Formula, Space group, System, experiment, Theory, Remark, Result
CdSnZn2Te4, I-4, -1.5% axial strain in the [001] direction, -, PET-OMat-S (machine-learned potential), -, atomic volume 35.0 Å³ per atom
Ba3SiSeS3O, R3m, -, -, MACE-MPA-0 (machine-learned potential), -, B0 40 GPa
SrLaYAg, P4mm, -, -, PET-OMat-S (machine-learned potential), -, E_form -0.11 eV atom⁻¹
AgCu2AsTe4, I-42m, -, -, PET-MAD-S 1.6 (machine-learned potential), -, lowest optical-branch frequency at the BZ center (negative for an imaginary mode) 40.07 cm-1; lattice thermal conductivity (κxx + κyy + κzz)/3 at 300 K 3.106 W/(m·K); phonon thermal conductivity perpendicular to the c-axis at 300 K 3.382 W/(m·K); c-axis component of the lattice thermal conductivity tensor at 300 K 2.554 W/(m·K); isotropic average of the lattice thermal conductivity tensor at 300 K in the absence of isotopic disorder 3.131 W/(m·K)
Hf3S5Se, Cm, -, -, DFT (LDA), doubtful, effective mass of electrons 0.55 m₀
Ga3P2As, P3m1, "under biaxial strain of +3% in the (0001) plane, other dimensions fixed", -, DFT-HSE06, -, theoretical bandgap energy 1.64 eV
Ca2SF2, I4/mmm, -, -, M05-2X, -, theoretical bandgap energy 7.05 eV
ZrOHI, R-3m, -, -, r2SCAN+rVV10, doubtful: it includes the strain energy of another functional's geometry, E_form -1.93 eV atom⁻¹
Pd5Mn, Cmmm, -, -, SevenNet-l3i5 (machine-learned potential), -, atomic volume 15.2 Å³ per atom
CdInAlSe4, I-4, -, -, PET-OMat-S (machine-learned potential), -, B0 28 GPa
dicalcium cuprate (Ca2CuO3), Immm, -, "highest zone-centre phonon 670 cm⁻¹ (powder, FTIR transmission)", PET-MAD-S 1.6 (machine-learned potential), without LO-TO splitting, ω_max(Γ) 655 cm-1
K2TeCl4I2, I4/m, -, -, DFT-r2SCAN, -, direction-averaged hole mass mh (harmonic mean) 1.513 m₀
MgLa2Y, P4/mmm, -, -, DFT-PBEsol, -, lowest optical-branch frequency at the BZ center (negative for an imaginary mode) 27.67 cm-1
Ga5As4Sb, I-4, -, -, DFT-PBEsol, -, ΘD (elastic) 314.1 K
KBaSb, P4/nmm, -, -, MVS, -, median energy of optical transitions 3.839 eV
Cs3WO3F3, R3, -, -, DFT-HSE06, -, theoretical bandgap energy 6.19 eV
In4N3As, P3m1, -2.4% axial strain in the [0001] direction, -, DFT-r2SCAN, "doubtful: the k-mesh, or the interpolation on it, may be too coarse; without LO-TO splitting", ω_max(Γ) 546 cm-1
NaGeSb, P3m1, -, -, DFT-PBEsol, -, B0 30 GPa
MgZr2Rh, P4mm, at 4.5 GPa, -, MACE-MPA-0 (machine-learned potential), -, lowest optical-branch frequency at the BZ center (negative for an imaginary mode) 117.5 cm-1
Ta2ZnC, R-3m, -, -, DFT-r2SCAN, -, density of electronic states g(E) within roughly 0.2 eV on either side of the Fermi level 0.246 states/eV per atom; mean Fermi speed 4.053 10⁵ m/s; intraband plasma frequency ωp (isotropic average) 2.965 eV; Drude plasma frequency for light polarized in the basal plane 2.791 eV; ωp ∥ c 3.285 eV; mean ρ0 × λ over crystal directions 30.54 10⁻¹⁶ Ω m²
CoInSb, F-43m, -, -, PBEsol+SOC, -, density of electronic states g(E) within roughly 0.2 eV on either side of the Fermi level 0.643 states/eV per atom
Cd3BeSe4, R3m, -, -, PET-OMat-S (machine-learned potential), without LO-TO splitting, ω_max(Γ) 511 cm-1
Mg3Zn4S5Se2, R3m, -, -, mBJ, -, effective mass of electrons 0.29 m₀
cobalt digermanide (CoGe2), Cmce, -1.5% biaxial strain parallel to (100), -, DFT-PBEsol, -, atomic volume 13.7 Å³ per atom